DFT results

Formula & Symmetry & Theory & Remark & Enthalpy of formation [eV/atom] & measured \\
\hline
Ag-Cu-Ni-Sn compound AgCu$_{3}$Ni$_{2}$Sn$_{2}$ & R$\bar{3}$m, rhombohedral & DFT-r2SCAN & - & 0.0 & - \\
zirconium sulfide (ZrS$_{3}$) & P2$_{1}$/m, monoclinic & HSE06+D3(BJ) & doubtful: it includes the strain energy of another functional's geometry & -1.5 & formation enthalpy = -619.8 kJ/mol (powder, assessed value from Chemical Thermodynamics of Zirconium) \\
gallium vanadium oxide (GaVO$_{4}$) & C2/m, monoclinic & DFT-PBEsol & - & -2.2 & - \\
francium palladium telluride (Fr$_{2}$Pd$_{3}$Te$_{4}$) & Fmmm, orthorhombic & r2SCAN+SOC & doubtful: it includes the strain energy of another functional's geometry & -0.7 & - \\